According to SCAN, C15 LaRu$_2$ has a volume of 18.7 Å³/atom. Experimentally, it has a volume of 19.49 Å³/atom (diffraction).

According to RPBE, LaOBr in P4/nmm, No. 129 (remark: it relaxed far from the starting structure) has a volume of 29.3 Å³/atom. Measurements on it find a volume of 21.07 Å³/atom (diffraction).

At the revPBE level, La$_3$Si$_2$ in P4/mbm, No. 127 shows a volume of 28.5 Å³/atom.

At the r2SCAN+rVV10 level, Ag2GeS3 in Cmc21 shows a volume of 21.9 Å³/atom. Measurements on it find a volume of 22.06 Å³/atom (diffraction).

At the optB86b-vdW level, layered LiVO2 in R-3m shows a volume of 8.6 Å³/atom.

At the DFT-PBE level, A15 V3Ga in Pm-3n shows a volume of 13.7 Å³/atom.

According to DFT (r2SCAN), willemite-type Zn$_2$GeO$_4$ has a volume of 13.3 Å³/atom. In the lab, Zn2GeO4 (R-3) shows a volume of 13.41 Å³/atom (diffraction).

At the r2SCAN0 level, B2 YMg shows a volume of 27.9 Å³/atom. In experiments on YMg (Pm-3m), the volume is 27.37 Å³/atom (diffraction).

At the DFT-PBE level, CsCl-type YIr shows a volume of 20.2 Å³/atom. In the lab, it shows a volume of 19.65 Å³/atom (diffraction).

According to BLYP, zinc blende CuCl has a volume of 21.5 Å³/atom. As measured, CuCl (F-43m) has a volume of 19.90 Å³/atom (diffraction).

At the HSEsol level, alpha-Cd$_3$P$_2$ in P4$_2$/nmc, No. 137 shows a volume of 23.1 Å³/atom. In experiments on Cd3P2 (Pn-3m), the volume is 22.25 Å³/atom (diffraction).

According to DFT (r2SCAN), BeBr2 in Ibam has a volume of 28.7 Å³/atom. Measurements on BeBr2 (Ibam) find a volume of 26.77 Å³/atom (diffraction).

According to revPBE+D3, EuSe$_2$ in I4/mcm, No. 140 has a volume of 24.5 Å³/atom.

According to r2SCAN0, ZnAs2 in P21/c has a volume of 23.1 Å³/atom. When it is measured, the volume is 23.29 Å³/atom (diffraction).

At the rVV10 level, Fe4O5 in Cmcm shows a volume of 10.0 Å³/atom. Experiment gives it a volume of 9.94 Å³/atom (diffraction).

According to DFT (r2SCAN), SrIn$_2$O$_4$ in Pnma, No. 62 has a volume of 13.3 Å³/atom. When SrIn2O4 (Pnma) is measured, the volume is 13.10 Å³/atom (diffraction).